NaGaO2 (Pna21): calculated and measured properties

Volume: calculated: the RPA on the volume (on PBEsol's orbitals) 13.18 Å³/atom; PBEsol 13.2 Å³/atom; r2SCANh 13 Å³/atom; SevenNet-0+D3(BJ) (machine-learned potential) 13.3 Å³/atom; PBE 13.69 Å³/atom; SevenNet-0 (machine-learned potential) 13.71 Å³/atom; r2SCAN 13.1 Å³/atom; MACE-MPA-0 (machine-learned potential) 13.76 Å³/atom; PET-OMAD-S (machine-learned potential) 13.28 Å³/atom; r2SCAN+rVV10 12.93 Å³/atom; HSE06 13.23 Å³/atom | measured: 13.12 Å³/atom (diffraction)
Density: calculated: r2SCAN+rVV10 4 g/cm³; r2SCANh 3.98 g/cm³; HSE06 3.91 g/cm³; PBEsol 3.916 g/cm³; r2SCAN 3.95 g/cm³; PBE 3.767 g/cm³ | measured: 3.91 g/cm³ (β-NaFeO2 type)